Calculated properties

Al3 As1 N2(100) surface in Imm2, No. 44, 9.9 Å thick layer by DFT-PBE -> E_vac − E_VBM 5.2 eV
Ge1 O4 Si1(010) surface in P21/c, No. 14, 4.3 Å thick layer by vdW-DF-cx -> E_vac − E_VBM 8.8 eV
ε-Ag3Sn in Pmmn, (100) surface, 7.2 Å film by PET-MAD-S 1.6 (machine-learned potential) -> surface energy γ 0.7 J m⁻²
L11 NiCu(11-20) surface in R-3m, No. 166, 6.3 Å thick layer by DFT-PBE -> E_vac − EF 4.5 eV
6H-SiC in P63mc, neutral Si interstitial, 48-atom cell, C-rich by DFT-PBE -> defect formation enthalpy ΔHf 9.7 eV
B3P2Sb in P3m1, (11-20) surface, 8.5 Å film by HSE06@PBE -> E_vac − E_VBM 5.2 eV
tetragonal TlS in I4/mcm by vdW-DF -> volume per atom 30 Å³ per atom [expt.: volume 25.76 Å³/atom (diffraction)]
Hf1 Se1 Te1, two-dimensional (2D) nanosheet, in-plane strain εxx = εyy = +4.8% by DFT-PBE (remark: doubtful) -> E_vac − E_VBM 5.1 eV
beta-PbO, two-dimensional (2D) nanosheet, 2-layer slab by PBE+rVV10L -> E_vac − E_VBM 4.7 eV
Bi1 Br2 Cl2 Li1 in Cmmm, No. 65, two-dimensional (2D) nanosheet, 2-layer slab by PBEsol+D3(BJ) -> calculated min. direct gap 3.053 eV
orthorhombic tridymite (SiO2) in C2221, No. 20, (110) face, 13.1 Å thick layer by HSE06@PBE -> E_vac − E_VBM 7.8 eV [expt.: SiO2 (amorphous): ionisation energy 9.4 eV]
Al2 Bi1 La1 O6 in P42/mcm, No. 132 by DFT (LDA) (remark: doubtful: it includes the strain energy of another functional's geometry) -> formation energy from the elements -3.0 eV per atom